Mo2SbS2 (P21/m): calculated and measured properties

### Volume
| source | value | notes |
|---|---|---|
| CHGNet 0.3.0 (machine-learned potential) | 19.25 Å³/atom | calculated |
| MACE-MPA-0 (machine-learned potential) | 19.25 Å³/atom | calculated |
| DFT-PBEsol | 18.43 Å³/atom | calculated |
| DFT-r2SCAN | 19.2 Å³/atom | calculated |
| r2SCAN+rVV10 | 18.88 Å³/atom | calculated |
| DFT-PBE | 19.32 Å³/atom | calculated |
| PET-OMAD-S (machine-learned potential) | 18.38 Å³/atom | calculated |
| experiment | 18.68 Å³/atom | diffraction |